[DFT-LDA] ZnFe2MnN [P4/mmm]: magnetic moment per atom = 0.84 Bohr magnetons per atom
[PBEsol+SOC] Sr2Ag2NiO2Se2 [I4/mmm]: magnetic moment per atom = 0.07 Bohr magnetons per atom
[PBEsol+SOC] AgNiC4N4 [Cmcm]: magnetic moment per atom = 0.10 Bohr magnetons per atom
[HSE06 hybrid DFT] full-Heusler Co2MnSi, +1% biaxial strain parallel to (001): magnetic moment per atom = 1.27 Bohr magnetons per atom; vs experiment: unstrained Co2MnSi (Heusler L2_1, Fm-3m): saturation moment per atom 1.25 μB (low temperature magnetometry)
[HSE12] MoCuO4-III [P-1], under biaxial strain of -4.5% in the (010) plane, other dimensions fixed (remark: not the ground state): magnetic moment per atom = 0.17 Bohr magnetons per atom
[rSCAN] VMgO3 [Cmcm], uniaxially strained by -1% along [001]: magnetic moment per atom = 0.20 Bohr magnetons per atom
[HSE06 hybrid DFT] eta-Mn3N2 [I4/mmm], uniaxial strain ∥ [001]: -2.4%, transverse dimensions constant: magnetic moment per atom = 0.00 Bohr magnetons per atom
[AM05+U] CuGdOSe [P4/nmm], uniaxially strained by +1.5% along [100]: magnetic moment per atom = 1.75 Bohr magnetons per atom
[DFT (PBEsol)] TaMnRh2 [P4/mmm]: magnetic moment per atom = 0.54 Bohr magnetons per atom
[LDA (VWN)] hcp Ni [P6_3/mmc]: magnetic moment per atom = 0.62 Bohr magnetons per atom; vs experiment: Ni (fcc, Fm-3m): saturation moment per atom 0.604 μB (0 K)
[HSE06 hybrid DFT] Pt3Fe2Mn [P4/mmm] (remark: not the ground state): magnetic moment per atom = 2.10 Bohr magnetons per atom
[DFT-LDA] Mn2CoGe [F-43m], +1.5% uniaxial strain along [001]: magnetic moment per atom = 0.75 Bohr magnetons per atom; vs experiment: unstrained Mn2CoGe (F-43m): saturation moment per atom 0.7475 μB (polycrystal, 5 K, SQUID)